DFT results

According to GW (G0W0@PBE), GaN2Y [#156] (with the lattice vectors of InGaN2) has a calculated bandgap energy of 1.9 eV.

At the HSE03 level, O6TiY3 [#189] (-1% biaxial strain parallel to (0001)) shows a calculated bandgap energy of 0.0 eV.

According to PBE+SOC, epsilon-tantalum mononitride [#189] has a calculated bandgap energy of 0.0 eV. Measurements on it find a band gap of 0 eV (ε, hexagonal, a metal, no gap).

At the mBJ level, FeLa2O6Sc [#148] shows a calculated bandgap energy of 2.1 eV.

According to HSE, Cs3P [#225] (P = 2 GPa) has a calculated bandgap energy of 1.1 eV.

At the PBE+D3(BJ) level, TaW3S2Se6 [Pm] (-0.75% uniaxial strain along [001]) shows a calculated bandgap energy of 0.0 eV.

According to HSE06@PBE, CdMgSSe [#25] (uniaxially strained by +1% along [010], zero transverse strain) has a calculated bandgap energy of 2.5 eV.

According to r²SCAN, Al4S3Se [#6] has a calculated bandgap energy of 2.0 eV.

According to GGA-PBEsol, cubic LaAlO3 [Pm-3m] (+0.5% biaxial strain in the (001) plane) (remark: doubtful) has a calculated bandgap energy of 0.0 eV. Experiment gives unstrained LaAlO3 (R-3c) a band gap of 5.6 eV (single crystal, optical measurement).

At the HSE06@PBE level, In2GaAlO6 [Cm] (-2% biaxial strain in the (001) plane) shows a calculated bandgap energy of 3.4 eV.

At the PBE+D3 level, GaAs (gallium(III) arsenide) (shear strain of +1.5% between the [110] and [001] directions) shows a calculated bandgap energy of 0.2 eV. Experiment gives unstrained GaAs (cubic, F-43m) a band gap of 1.42 eV (direct).

According to HSE, InTe (indium(II) telluride) [#194] (-3.6% biaxial strain parallel to (0001)) has a calculated bandgap energy of 0.9 eV. When InTe (P63/mmc) is measured, the band gap is 1.8 eV (film, 2 layers, scanning tunnelling spectroscopy).

At the r²SCAN level, chalcopyrite silver aluminum diselenide (P = 1.5 GPa) shows a calculated bandgap energy of 1.7 eV. In the lab, AgAlSe2 (I-42d) at ambient pressure shows a band gap of 2.55 eV.

At the HSE06@PBE level, C3Si2Sn [#119] (-1.2% biaxial strain parallel to (001)) shows a calculated bandgap energy of 1.8 eV.

At the HSE06@PBE level, I6PbRb2Sn [#123] shows a calculated bandgap energy of 1.3 eV.

According to PBE0, ScInO3 [P63/mmc] (at 6 GPa) has a calculated bandgap energy of 4.4 eV.

At the rev-vdW-DF2 level, HfO2 (hafnium dioxide) [#164] shows a calculated bandgap energy of 4.5 eV. Experimentally, HfO2 (phase not stated) has a band gap of 6.0 eV (gate dielectric).

At the HSE06@PBE level, AlGaInP3 [#156] (-1% biaxial strain parallel to (10-10)) shows a calculated bandgap energy of 1.9 eV.

At the r2SCAN+SOC level, a two-dimensional (2D) nanosheet of S2SeTeZr2 (in-plane εxx = εyy = +6%) shows a calculated bandgap energy of 0.9 eV.

At the HSEsol level, W2SSe3 [P-6m2] shows a calculated bandgap energy of 1.0 eV.

At the GGA-PBEsol level, cubic rubidium magnesium trifluoride shows a calculated bandgap energy of 7.1 eV.

According to HSE06@PBE, YAl3O6 [R3] has a calculated bandgap energy of 6.9 eV.

At the HSE level, BN2Sc [#8] (with the lattice vectors of AlBN2) shows a calculated bandgap energy of 0.0 eV.

According to HSE06@PBE, HfZrO4 (hafnium zirconate) [#7] (uniaxially strained by +2.25% along [001], zero transverse strain) has a calculated bandgap energy of 5.7 eV.